Calculated properties

With r2SCAN+rVV10, we obtain for orthorhombic AgPt3 (space group Pmmm) a cell volume per atom of 15.5 Å³ per atom. Experiment gives AgPt3 (Pm-3m) a volume of 14.83 Å³/atom (diffraction). Calculations on tetragonal MgCdSi2P4 (space group I-4) with r2SCAN+rVV10 yield a cell volume per atom of 20.8 Å³ per atom. With PET-OMAD-S (machine-learned potential), we obtain for cubic VWCr2 (space group Fm-3m) a cell volume per atom of 12.7 Å³ per atom. Calculations on monoclinic SnPt2S2Se4 (space group C2/m) with rVV10 yield a cell volume per atom of 22.5 Å³ per atom. Calculations on orthorhombic Pd2B (space group Pnnm) with r2SCAN yield a cell volume per atom of 12.7 Å³ per atom. When it is measured, the volume is 12.47 Å³/atom (diffraction). With PBEsol, we obtain for tetragonal In5PSb4 (space group I-4) a cell volume per atom of 32.5 Å³ per atom. Calculations on ZrSe3 (space group P21/m) with GFN1-xTB (tight binding) yield a cell volume per atom of 22.0 Å³ per atom. Measurements on ZrSe3 (P21/m) find a volume of 23.89 Å³/atom (diffraction). Calculations on orthorhombic Si2CN4 (space group Aea2) (under biaxial strain of +1% in the (001) plane) with r2SCAN yield a cell volume per atom of 13.4 Å³ per atom.